Computed values

With PET-OMAD-S (machine-learned potential), we obtain for ordered Zr0.5Ti0.5N (P4/mmm, no. 123) a volume of 10.7 Å³/atom.

Experimentally, WB (I41/amd) has a volume of 10.27 Å³/atom (diffraction). Calculations on tetragonal tungsten monoboride with MACE-MPA-0 (machine-learned potential) yield a volume of 10.5 Å³/atom.

With GGA-PBEsol, we obtain for Ba2O6PrSb (Fm-3m, no. 225) (+1.6% equibiaxial strain in (110)) a volume of 15.9 Å³/atom.

Calculations on CuAu-ordered In0.5Ga0.5Sb with PBE+D3 yield a volume of 32.2 Å³/atom.

Calculations on Mo7CrN8 (P3m1) (+2.4% biaxial strain in the (0001) plane) with BLYP yield a volume of 10.7 Å³/atom.

With SevenNet-0 (machine-learned potential), we obtain for CHf2Si (R-3m, no. 166) (-1% equibiaxial strain in (0001)) a volume of 15.6 Å³/atom.

When unstrained Ge (Fd-3m) is measured, the volume is 22.64 Å³/atom (298 K, diffraction). Calculations on hexagonal-diamond Ge (P63/mmc) (-1% uniaxial strain along [11-20]) with LDA yield a volume of 21.7 Å³/atom.

Calculations on ordered Sn0.5Ge0.5 (P-6m2, no. 187) (+1% equibiaxial strain in (11-20)) with GFN1-xTB (tight binding) yield a volume of 28.6 Å³/atom.

Calculations on Ni2Si4TiW (P2/m, no. 10) (at a pressure of 2 GPa) with PET-OMat-S (machine-learned potential) yield a volume of 13.2 Å³/atom.

With GGA-PBE, we obtain for AlAsGaN (Pmm2, no. 25) a volume of 16.5 Å³/atom.

Calculations on BrDyPSn (R3m, no. 160) with rVV10 yield a volume of 29.0 Å³/atom.

With MACE-MPA-0 (machine-learned potential), we obtain for In2GaAlS6 (P-6m2) (at 3 GPa) a volume of 20.5 Å³/atom.

Calculations on ordered GeS0.125Se0.875 (Cm, no. 8) (+0.8% equibiaxial strain in (001)) with rev-vdW-DF2 yield a volume of 23.4 Å³/atom.

Calculations on Co2Pt2PdNi (C2/m) (+1% biaxial strain in the (001) plane) with EAM (force field) yield a volume of 13.0 Å³/atom.

With MACE-MPA-0 (machine-learned potential), we obtain for BiLi2O6Sb (P4/m, no. 83) a volume of 12.5 Å³/atom.

In the lab, Sn (I41/amd) shows a volume of 27.06 Å³/atom (298 K, diffraction). With GGA-PBEsol, we obtain for lonsdaleite-type elemental tin a volume of 35.0 Å³/atom.

Calculations on ScGaAl2P4 (P4/mmm) (+2% biaxial strain in the (001) plane) with r²SCAN yield a volume of 17.5 Å³/atom.

With GGA-PBE, we obtain for PdPtSi2 (P21/m, no. 11) a volume of 15.2 Å³/atom.

Experiment gives unstrained Bi2MnTe4 (R-3m) a volume of 31.69 Å³/atom (diffraction). With LDA, we obtain for Bi2MnTe4 (R-3m, no. 166) (ε_[11-20] = -4.5%, uniaxial) a volume of 29.6 Å³/atom.

As measured, ZrN (Fm-3m) has a volume of 11.99 Å³/atom (diffraction). Calculations on rock-salt zirconium mononitride with GGA-PBE yield a volume of 12.1 Å³/atom.

Measurements on Tl2Ba2CuO6 (Cmce) find a volume of 15.87 Å³/atom (diffraction). With PET-MAD-S 1.6 (machine-learned potential), we obtain for Tl-2201 (Tl2201) (I4/mmm, no. 139) a volume of 15.9 Å³/atom.

In experiments on KTcO4 (I41/a) at ambient pressure, the volume is 16.99 Å³/atom (diffraction). Calculations on scheelite-type potassium tetraoxotechnetate(VII) (at a pressure of 3 GPa) with r²SCAN yield a volume of 15.4 Å³/atom.

Calculations on Sr3ZrHfTiO9 (Amm2) with PET-OMAD-S (machine-learned potential) yield a volume of 13.2 Å³/atom.

Calculations on Mn2TeSe (P3m1) with GGA-PBEsol yield a volume of 27.5 Å³/atom.